Fe5Pd2Pt5, thin (100)-oriented layer, about 12 Å thick (on the ordered crystal's own axes), with Ni for the outermost Fe by hybrid DFT (HSE06) -> computed band gap 0.0 eV
Cu3Ga4InO8 in Pmm2, neutral antisite indium on the gallium sublattice (site 1 of 2), 32-atom cell by DFT (r2SCAN) -> mean outward shift of the defect site's first shell of neighbours 0.114 Å, largest shift of a host atom 0.126 Å
Au2In2Sn in P21/m, (010)-oriented surface, 9.4 Å film by DFT (r2SCAN) -> surface energy 0.7 J/m2
Ba3Nb2O7 in I4/mmm, antimony substitutional on niobium, 1 in 4 by DFT (r2SCAN) -> density of states within about 0.4 eV of the Fermi level 0.284 states/eV per atom
BaZn2Sb2 in Pnma by DFT (r2SCAN) -> lattice constant a 10.65 Å, lattice constant b 4.528 Å, lattice constant c 11.59 Å; vs experiment: a = 10.539, b = 4.502, c = 11.639 Å (single crystal, single-crystal X-ray diffraction, on the paper's own axes)
La2Pd2RhSn3Y in Amm2, (010)-oriented surface, 19.6 Å film by BEEF-vdW -> work function 3.0 eV
BiCu2Sn in P-3m1, (10-10)-oriented surface, 3.7 Å film by SOGGA -> work function 4.3 eV
PdNi4 in I4/mmm, (100) surface, 8.9 Å film by DFT (r2SCAN) -> net moment 0.7 μB/atom
CoNb3Rh2 in C2/m by DFT (r2SCAN) -> volume 15 Å³/atom
Au3KSn3 in Pmmn, (010)-oriented surface, 11.5 Å film by r²SCAN+SOC -> surface energy 0.6 J/m2
CNTa2 in P3m1, (11-20)-oriented surface, 8.1 Å film by DFT-LDA -> work function 4.2 eV
palmierite-type O8Sr3V2, zinc substitutional on vanadium, 1 in 4 by r²SCAN+rVV10 -> net spin moment of the cell 3 μB, largest spin moment on one atom 0.651 μB
Al2FeSc in P4/mmm by PET-OMat-S (machine-learned potential) (remark: doubtful: it relaxed to a cell whose proportions differ from the given one's by over 8%) -> lowest optical phonon at the zone centre (negative if imaginary) 171.4 cm⁻¹
Ti4VGe3 in I4/mcm by vdW-DF-cx -> density of states within about 0.4 eV of the Fermi level 0.877 states/eV per atom
HfPV2 in Cmcm by MS-B86bl -> density of states within about 0.4 eV of the Fermi level 0.535 states/eV per atom
As2Au2C4TaZr7 in Cm, far pair by HISS (remark: doubtful: it includes the strain energy of another functional's geometry) -> interaction energy of the pair (negative for attraction) 0.004 eV